Simulation summary

compound & space group & case & theory & remark & result & lab value \\
\hline
Li2SnF6 & P-31m & - & HSE06+BSE & - & Eb (lowest direct exciton) 2.383 eV; lowest dipole-allowed exciton energy 5.680 eV; refractive index at λ = 589 nm from the Bethe–Salpeter equation 1.534 & - \\
Ga3YN4 & R3m, rhombohedral & - & PBEsol & without LO-TO splitting & highest phonon wavenumber at q = 0 (without LO–TO splitting) 719 cm⁻¹ & - \\
cubic zirconium mononitride & - & sheared by +6.75% between the [001] and [110] axes & PBEsol & without LO-TO splitting & highest phonon wavenumber at q = 0 (without LO–TO splitting) 503 cm⁻¹ & - \\
anti-CdCl2-type diyttrium carbide & - & (0001) plane strained biaxially by -0.8% & PET-OMAD-S (machine-learned potential) & - & atomic volume 22.0 Å³/atom & unstrained Y2C (R-3m): volume = 22.71 Å³/atom (diffraction) \\